First-principles data

PBEsol run on CrTiC2 (space group R3m) finished: volume = 9.0 Å³ per atom
MACE-MPA-0 (machine-learned potential) run on yavapaiite-type BaGeP2O8 finished: volume = 13.8 Å³ per atom [measured: volume 12.95 Å³/atom (293 K, diffraction)]
LDA run on TiZrGe2O8 (space group Immm), at a pressure of 5 GPa finished: volume = 10.0 Å³ per atom
optB88-vdW run on InAlZn2 (space group P4/mmm) finished: volume = 18.8 Å³ per atom
r2SCAN+D4 run on InBSb2 (space group P-4m2), -1% axial strain in the [100] direction finished: volume = 25.4 Å³ per atom
PBEsol run on Zn2Ca2Sr (space group Cmmm) finished: volume = 30.4 Å³ per atom
MACE-MPA-0 (machine-learned potential) run on InNiRh2B (space group P4/mmm) finished: volume = 13.4 Å³ per atom
PBEsol run on GaP (space group Pa-3) finished: volume = 18.4 Å³ per atom [measured: GaP (F-43m): volume 20.24 Å³/atom (diffraction)]
r2SCAN+rVV10 run on AlGa3P2Sb2 (space group R3m), +2.4% axial strain in the [11-20] direction finished: volume = 24.6 Å³ per atom
PBEsol run on InB4N5 (space group Imm2) finished: volume = 7.3 Å³ per atom
r2SCAN run on Zr2SiGeO8 (space group I-4m2) finished: volume = 11.4 Å³ per atom
r2SCAN+SOC run on C15 NaPt2 (space group Fd-3m) finished: volume = 17.6 Å³ per atom [measured: volume 17.45 Å³/atom (diffraction)]
r2SCAN run on Ga2CuLiSe4 (space group I-4) finished: volume = 22.4 Å³ per atom
PBEsol run on TiHfCN (space group R3m), at a pressure of 7.5 GPa finished: volume = 10.5 Å³ per atom
r2SCAN run on Sc2AsTe (space group C2/m) finished: volume = 22.9 Å³ per atom
LDA run on PtCuTi (space group P6_3/mmc) finished: volume = 14.1 Å³ per atom
r2SCAN+D3(BJ)-ATM run on CaSrO2 (space group I4_1/amd), -1.5% axial strain in the [110] direction finished: volume = 15.2 Å³ per atom
Stillinger-Weber (force field) run on HgCdZn2S3Se (space group Amm2) finished: volume = 23.1 Å³ per atom
AM05 run on NiMoTi2 (space group Fm-3m) finished: volume = 14.0 Å³ per atom
PBEsol run on In2Ga2AsSb3 (space group Pmm2), -1% biaxial strain in the (100) plane finished: volume = 29.6 Å³ per atom
r2SCAN run on Al3GaInP5 (space group Imm2), (001) plane strained biaxially by -0.5% finished: volume = 21.3 Å³ per atom
HSE06 run on KCsH2I4 (space group I422), at a pressure of 0.5 GPa finished: volume = 38.4 Å³ per atom
PBEsol run on Cu2Ga2SeSTe2 (space group C2) finished: volume = 23.1 Å³ per atom
PBEsol run on SrAg2Cu (space group R3m) finished: volume = 22.6 Å³ per atom
PBEsol run on ZnHg3SnS5 (space group R3m) finished: volume = 25.3 Å³ per atom
HSE06 run on tialite (TiAl2O5) finished: volume = 10.1 Å³ per atom
GAM run on SiSO (space group I2_12_12_1) finished: volume = 18.8 Å³ per atom
HSE06 run on Ir3Ru (space group Fmmm) finished: volume = 13.8 Å³ per atom
PET-OMat-S (machine-learned potential) run on CdZn3Be2Se2Te4 (space group C2), -1% axial strain in the [100] direction finished: volume = 26.1 Å³ per atom
AM05 run on Bi3SnGaZn (space group C2) finished: volume = 34.6 Å³ per atom
r2SCAN+SOC run on PbSn3Mo2 (space group Fmm2) finished: volume = 21.2 Å³ per atom
PET-MAD-S 1.6 (machine-learned potential) run on Zn2Cd2CaTe5 (space group R3m) finished: volume = 34.0 Å³ per atom